Simulation summary

wurtzite CdTe by PBEsol+D3(BJ) => K0 46 GPa [measured: CdTe (4-coordinated): bulk modulus 42 GPa]
CaH2 [P42/mnm, No. 136] by revPBE (remark: doubtful: it includes the strain energy of another functional's geometry) => energy relative to the Pnma phase 81.40 meV atom⁻¹
ZrNbCN [R3m, No. 160] by PBE => cell volume per atom 11.8 Å³ per atom
BiSbSe3, free-standing 2D crystal, ε_biax = +1.2% in plane by PBEsol => total energy per atom referenced to zero strain 2.110 meV atom⁻¹, avg. in-plane σ2D (tension > 0) 1.011 N/m
CaZnO2 [P-6m2, No. 187] by r2SCAN => K0 115 GPa
ordered W0.25Mo0.75 [C2/m, No. 12], chemically ordered, R-3m by PET-OMat-S (machine-learned potential) => energy per atom referenced to the P2/m atomic arrangement 0.473 meV atom⁻¹
orthorhombic W2C, +0.8% uniaxial deformation along [001] by PBEsol => lattice parameter a 4.697 Å, lattice constant b 6.035 Å, cell length c 5.224 Å, ρ 17.03 g/cm^3, average nearest-neighbor distance 2.100 Å, shortest W–neighbor distance in the first coordination shell 2.100 Å [measured: W2C (Pbcn): a = 4.719, b = 6.017, c = 5.181 Å (single crystal, single-crystal X-ray diffraction, on the paper's own axes); unstrained W2C (phase not stated): density 17.2 g/cm³ (298 K)]
ordered Sn0.125Si0.375Ge0.5 [Pmm2, No. 25] by GFN1-xTB (tight binding) => calculated direct band gap 0.433 eV
Ru2B3 [P63/mmc, No. 194] by PBE => cell volume per atom 9.4 Å³ per atom [measured: volume 9.36 Å³/atom (diffraction)]
ScYAl2N4 [Pm, No. 6] by rev-vdW-DF2 => calculated band gap 2.24 eV
RuPdGe [P4/nmm, No. 129] by MACE-MPA-0 (machine-learned potential) (remark: without LO-TO splitting) => highest optical phonon frequency at Γ 212 cm^-1
ordered MgZr0.5Ti0.5S3 [R3, No. 146] by r2SCAN => calculated band gap 1.35 eV